1. HgZnTe2 (R3m), +1.2% biaxial strain in the (11-20) plane: PBEsol calculated energy gap 0.0 eV
2. Zn2ScAl3O8 (R-3m), -0.8% biaxial strain in the (0001) plane: HSE06 calculated energy gap 5.4 eV
3. indium gallium nitride (InGa3N4) (Pm, #6): HSE06@PBE calculated energy gap 2.1 eV; vs measured: InGa3N4 (alloy, P63mc): band gap = 2.55 eV (film, 105 nm, 295 K, optical transmission)
4. RuRh intermetallic (R-3m, #166): revTPSS calculated energy gap 0.0 eV
5. magnesium zinc telluride (MgZn2Te3) (P-4m2, #115), +2.25% shear deformation between [100] and [001]: HSE06@PBE calculated energy gap 2.4 eV
6. Ga4 S1 Se1 Te2 (P3m1, #156): GW (G0W0@PBEsol) calculated energy gap 0.8 eV
7. molybdenum sulfide (MoS2), 2D sheet: HSE06@PBE calculated energy gap 2.4 eV
8. Li3Bi intermetallic (P63/mmc, #194), -1.6% strain applied along the [0001] axis: PBE0 calculated energy gap 1.5 eV; vs measured: unstrained Li3Bi (Fm-3m): band gap = 0.7 eV (thermal gap)